Formula & Symmetry & System & Method & Result & measured \\
\hline
KRbCd$_2$F$_6$ & #225 & - & DFT (PBE) & density 4.267 g/cm³; mean distance to the nearest neighbour 2.428 Å; lattice constant a 8.969 Å; mean distance from the Cd site to its 6 nearest neighbours 2.242 Å & - \\
InAlO3 & Pm-3m & - & DFT (PBEsol) & density 6.337 g/cm³; mean distance to the nearest neighbour 1.991 Å; lattice constant a 3.677 Å; mean distance from the In site to its 12 nearest neighbours 2.600 Å & - \\
TiSnSi2O8 & Pmmm & - & DFT (PBE) & density 4.924 g/cm³; mean distance to the nearest neighbour 1.848 Å; lattice constant a 5.805 Å; lattice constant b 6.306 Å; lattice constant c 6.462 Å & - \\
VAs (vanadium arsenide) & #194 & - & DFT (PBE) & density 6.847 g/cm³; mean distance to the nearest neighbour 2.504 Å; lattice constant a 3.279 Å; lattice constant c 6.557 Å; mean distance from the As site to its 6 nearest neighbours 2.504 Å & VAs (Pnma): density 6.28 g/cm³ \\
Lu2WTe6 & R-3 & at 1.5 GPa & DFT (PBE) & density 7.977 g/cm³; mean distance to the nearest neighbour 2.804 Å; mean distance from the Lu site to its 10 nearest neighbours 3.323 Å & - \\
Hg$_3$SeTe$_2$ & #119 & - & DFT (PBEsol) & density 7.957 g/cm³; mean distance to the nearest neighbour 2.747 Å; lattice constant a 4.530 Å; lattice constant c 19.04 Å; mean distance from the Hg site to its 4 nearest neighbours 2.766 Å & - \\
CrMoC$_2$ & #123 & - & DFT (PBEsol) & density 7.561 g/cm³; mean distance to the nearest neighbour 2.098 Å; lattice constant a 3.000 Å; lattice constant c 4.197 Å; mean distance from the Mo site to its 6 nearest neighbours 2.114 Å & - \\
Cd$_3$PSb & #67 & - & DFT (PBEsol) & density 6.309 g/cm³; mean distance to the nearest neighbour 2.688 Å; lattice constant a 7.991 Å; lattice constant b 9.783 Å; lattice constant c 6.598 Å; mean distance from the Sb site to its 6 nearest neighbours 2.965 Å & - \\
Li$_2$PbSnS$_5$ & #156 & - & rev-vdW-DF2 & density 4.475 g/cm³; mean distance to the nearest neighbour 2.580 Å; lattice constant a 3.773 Å; lattice constant c 15.05 Å; mean distance from the Li site to its 6 nearest neighbours 2.682 Å & - \\
Li$_2$NaPb & #225 & - & DFT (PBE) & density 4.658 g/cm³; mean distance to the nearest neighbour 3.046 Å; lattice constant a 7.034 Å; mean distance from the Na site to its 8 nearest neighbours 3.046 Å & - \\
YScGa$_2$N$_4$ & #123 & - & DFT (PBEsol) & density 5.953 g/cm³; mean distance to the nearest neighbour 2.177 Å; lattice constant a 3.198 Å; lattice constant c 8.983 Å; mean distance from the Ga site to its 6 nearest neighbours 2.256 Å & - \\
HfVSi$_4$ & #38 & - & DFT (PBE) & density 6.399 g/cm³; mean distance to the nearest neighbour 2.520 Å; lattice constant a 3.605 Å; lattice constant b 3.565 Å; lattice constant c 13.80 Å; mean distance from the V site to its 10 nearest neighbours 2.619 Å & - \\
cubic yttrium oxide & #206 & -2% biaxial strain in the (001) plane & DFT (PBEsol) & density 5.223 g/cm³; mean distance to the nearest neighbour 2.222 Å; shortest distance from Y to its first shell of neighbours 2.215 Å; longest distance from Y to its first shell of neighbours 2.316 Å; strain normal to the (001) plane 2.008 % & unstrained Y2O3 (cubic, Ia-3): density 5.03 g/cm³ (theoretical density) \\
B2 YMg & Pm-3m & - & DFT (PBEsol) & density 3.547 g/cm³; mean distance to the nearest neighbour 3.253 Å; lattice constant a 3.756 Å; mean distance from the Mg site to its 8 nearest neighbours 3.253 Å & a = 3.797 Å (diffraction) \\
Li$_2$ZrMoO$_6$ & #146 & - & DFT (PBE) & density 4.466 g/cm³; mean distance to the nearest neighbour 1.948 Å; lattice constant a 5.222 Å; lattice constant c 14.03 Å; mean distance from the Zr site to its 6 nearest neighbours 2.126 Å & - \\
Cd$_3$HgSe$_4$ & #6 & - & DFT (PBE) & density 5.887 g/cm³; mean distance to the nearest neighbour 2.688 Å; lattice constant a 7.186 Å; lattice constant b 4.405 Å; lattice constant c 7.607 Å; β of the conventional cell 90.00 ° & - \\
LiInTe$_2$ (lithium indium telluride) & #140 & - & DFT (PBE) & density 5.266 g/cm³; mean distance to the nearest neighbour 2.996 Å; lattice constant a 8.156 Å; lattice constant c 7.147 Å; mean distance from the Li site to its 10 nearest neighbours 3.482 Å & LiInTe2 (tetragonal, I-42d): density 4.87 g/cm³ \\
ReGa$_3$ & #136 & - & DFT (PBEsol) & density 8.959 g/cm³; mean distance to the nearest neighbour 2.495 Å; lattice constant a 6.467 Å; lattice constant c 7.009 Å; mean distance from the Re site to its 8 nearest neighbours 2.562 Å & - \\
SiC & Imm2 & - & DFT (PBE) & density 2.895 g/cm³; mean distance to the nearest neighbour 1.754 Å; lattice constant a 3.088 Å; lattice constant b 5.669 Å; lattice constant c 5.254 Å; mean distance from the C site to its 4 nearest neighbours 1.843 Å & SiC (4H, P63mc): density 3.2 g/cm³ \\
CoPtNi$_6$ & #123 & - & DFT (PBE) & density 10.88 g/cm³; mean distance to the nearest neighbour 2.493 Å; lattice constant a 3.599 Å; lattice constant c 7.140 Å; mean distance from the Co site to its 12 nearest neighbours 2.499 Å & - \\
In2GaAs3 & Imm2 & - & DFT (PBE) & density 5.261 g/cm³; mean distance to the nearest neighbour 2.556 Å; lattice constant a 4.269 Å; lattice constant b 12.81 Å; lattice constant c 6.050 Å; mean distance from the As site to its 4 nearest neighbours 2.618 Å & - \\
CaMnOS & #47 & - & DFT (PBE) & density 3.382 g/cm³; mean distance to the nearest neighbour 2.254 Å; lattice constant a 3.778 Å; lattice constant b 3.925 Å; lattice constant c 4.736 Å; mean distance from the Mn site to its 4 nearest neighbours 2.165 Å & - \\
CuPt7 & Fm-3m & -1% uniaxial strain along [110] & DFT (PBEsol) & density 20.32 g/cm³; mean distance to the nearest neighbour 2.719 Å; shortest distance from Pt to its first shell of neighbours 2.719 Å; longest distance from Pt to its first shell of neighbours 2.751 Å; mean transverse strain 0.340 % & unstrained CuPt7 (kitagohaite, Ca7Ge type, Fm-3m): density 19.958 g/cm³ (calculated from X-ray cell) \\
TaNb$_2$P$_3$ & #5 & - & DFT (PBEsol) & density 8.194 g/cm³; mean distance to the nearest neighbour 2.515 Å; lattice constant a 4.692 Å; lattice constant b 11.28 Å; lattice constant c 7.412 Å; β of the conventional cell 108.3 ° & - \\